{"compound": "U2N2Te", "space_group": "I4/mmm", "system": "S substituting for N, 1 in 10", "method": "SOGGA", "remark": "doubtful: it includes the strain energy of another functional's geometry", "substitution energy [eV]": 2.60}
{"compound": "Ca3Ag3AsSb2(10-10) surface", "space_group": "P-62m", "system": "film thickness 12.7 Å", "method": "HSEsol", "remark": "doubtful: it includes the strain energy of another functional's geometry", "E_surf [J/m²]": 0.90}
{"compound": "Cs2IrCl4Br2(100) surface", "space_group": "I4/mmm", "system": "film thickness 11.1 Å", "method": "HSE06", "net magnetic moment μ [μB per atom]": 0.11}
{"compound": "AgSbGa2S5", "system": "Sn substituting for Sb in a sheet, 1 in 4", "method": "PBEsol", "substitution energy [eV]": -0.63}
{"compound": "ordered Ba2VSe2.5S1.5", "space_group": "P1", "method": "vdW-DF2", "remark": "doubtful: it includes the strain energy of another functional's geometry", "excess enthalpy over a mechanical mixture of P21/m Ba2VS4 and P21/m Ba2VSe4 [meV atom⁻¹]": -9.150}
{"compound": "AlB3P3As", "space_group": "Pm", "system": "Te substituting for As, 1 in 8", "method": "optB88-vdW", "remark": "doubtful: it includes the strain energy of another functional's geometry", "substitution energy [eV]": 2.28}
{"compound": "Bi2S3", "space_group": "P-1", "system": "neutral S vacancy (4-fold site), 30-atom cell", "method": "r2SCAN", "average outward breathing displacement of the defect's nearest neighbours [Å]": -0.186, "maximum change in position of a host atom [Å]": 0.642}
{"compound": "Sc6NiZn5", "space_group": "Cmmm", "system": "neutral Zn-on-Sc antisite (next to 1 Ni, 6 Sc and 7 Zn), 36-atom cell, from the pure elements", "method": "r2SCAN", "formation energy [eV]": 0.82}
{"compound": "GaAlAs2", "space_group": "P-3m1", "system": "(11-20) surface, 5.6 Å film", "method": "LDA", "remark": "doubtful: the cell's symmetry or starting geometry may have kept it from a lower structure", "mean density of states in a window of roughly ±0.2 eV centred on EF [states/eV per atom]": 0.498}
{"compound": "Sb2CuCS2", "space_group": "Cm", "method": "PET-OMat-S (machine-learned potential)", "mean atomic volume [Å³/atom]": 19.1}
{"compound": "CaZnGa3", "space_group": "I-4m2", "system": "neutral Ca-on-Zn antisite (CaZn), 25-site supercell", "method": "BEEF-vdW", "mean density of states in a window of roughly ±0.4 eV centred on EF [states/eV per atom]": 0.258}
{"compound": "ZnGa2Se2S2", "space_group": "P-42m", "method": "MS1", "mean atomic volume [Å³/atom]": 22.7}
{"compound": "ordered TaMoSe3.5Te0.5", "space_group": "Pm", "system": "neutral Se-on-Mo antisite (SeMo) (next to 5 Se and 1 Te), 24-site supercell", "method": "r2SCAN+rVV10", "average outward breathing displacement of the defect's nearest neighbours [Å]": 0.169, "maximum change in position of a host atom [Å]": 0.405}
{"compound": "niobium ditelluride", "space_group": "P6_3/mmc", "method": "HSE06+D3(BJ)", "calculated band gap Eg [eV]": 0.00, "measured": "NbTe2 (C2/m): band gap 0 eV (a metal, no gap)"}
{"compound": "ordered Ba0.5Ca0.5TaO3", "space_group": "P4/mmm", "system": "neutral Ta vacancy (VTa), 40-atom simulation cell, with respect to the elemental phases", "method": "rev-vdW-DF2", "remark": "doubtful: it includes the strain energy of another functional's geometry", "formation energy [eV]": -0.04}
{"compound": "MnSn4Te5", "space_group": "I4", "method": "PBEsol", "remark": "not the ground state", "ΔEf [eV atom⁻¹]": -0.20}
{"compound": "VNi5", "space_group": "Cmmm", "method": "r2SCAN", "mean density of states in a window of roughly ±0.4 eV centred on EF [states/eV per atom]": 1.082}
{"compound": "LaYGeSe(11-20) surface", "space_group": "R3m", "system": "film thickness 4.2 Å", "method": "r2SCAN", "E_surf [J/m²]": 1.00}
{"compound": "V4Co3Os", "space_group": "Im-3m", "method": "r2SCAN", "mean atomic volume [Å³/atom]": 12.5}
{"compound": "AuGaBrI3", "space_group": "P1", "system": "two-dimensional (2D) nanosheet, 2L", "method": "LDA", "remark": "doubtful", "reciprocal of the direction-averaged inverse hole effective mass [m_e]": 0.907}
{"compound": "Cu2Al", "system": "(001) thin film, around 11 angstroms thick, outermost aluminum swapped out for silver", "method": "r2SCAN", "mean density of states in a window of roughly ±0.2 eV centred on EF [states/eV per atom]": 0.312}
{"compound": "TiCu3", "space_group": "P6_3/mmc", "method": "PET-OMAD-S (machine-learned potential)", "compression modulus [GPa]": 144}
{"compound": "KZrSe2F(010) surface", "space_group": "P2_1/m", "system": "film thickness 7.7 Å", "method": "r2SCAN", "E_vac − E_VBM [eV]": 5.59}
{"compound": "Fr2NaInF6", "space_group": "Fm-3m", "method": "SCAN+rVV10", "remark": "doubtful", "reciprocal of the direction-averaged inverse hole effective mass [m_e]": 3.335}
{"compound": "Hf2PdSi2(100) surface", "space_group": "C2/m", "system": "film thickness 4.5 Å", "method": "PBEsol", "mean density of states in a window of roughly ±0.2 eV centred on EF [states/eV per atom]": 0.674}
{"compound": "Cd3Ga2GeO8", "space_group": "Cm", "system": "neutral Cd vacancy (site 3 of 3), 28-atom cell", "method": "r2SCAN", "M_tot per cell [Bohr magnetons]": 2, "largest single-site spin moment (m_max) [Bohr magnetons]": 0.602}
{"compound": "Zr3Ti2Pt", "space_group": "Cmmm", "method": "PET-OMat-S (machine-learned potential)", "ΔEf [eV atom⁻¹]": -0.33}
{"compound": "breyite (calcium metasilicate)", "system": "Ag-for-Ca substitution (AgCa) (site 1 of 3), 1 out of 6", "method": "r2SCAN", "unit-cell parameter a [Å]": 6.555, "cell length b [Å]": 6.600, "c-axis lattice parameter [Å]": 9.266, "average bond length at the dopant site (6 nearest neighbors) [Å]": 2.350, "volume change per atom [%]": -1.287}
{"compound": "MnBiSe2Br", "system": "(001) thin film, around 13 angstroms thick, outermost bismuth swapped out for arsenic", "method": "PBEsol", "net magnetic moment μ [μB per atom]": 0.97}
{"compound": "CoCu2Al(010) surface", "space_group": "C2/m", "system": "film thickness 8.1 Å", "method": "HSE06", "mean density of states in a window of roughly ±0.2 eV centred on EF [states/eV per atom]": 0.271, "spin polarisation of the electronic states near the Fermi level [%]": 1.16, "largest single-site spin moment (m_max) [Bohr magnetons]": 1.956}
{"compound": "LaMn2Rh3", "space_group": "P6/mmm", "system": "neutral La-on-Mn antisite, 36-atom cell, from the pure elements", "method": "PBEsol", "formation energy [eV]": 0.34}
{"compound": "ordered NaBr0.2I0.8", "space_group": "I4/mmm", "system": "Se-for-I substitution (SeI) (site 2 of 2), 1 out of 12", "method": "PBEsol", "calculated largest spacing between adjacent energy levels near the Fermi level [eV]": 3.057, "calculated gap between the highest occupied and lowest unoccupied levels [eV]": 0.065}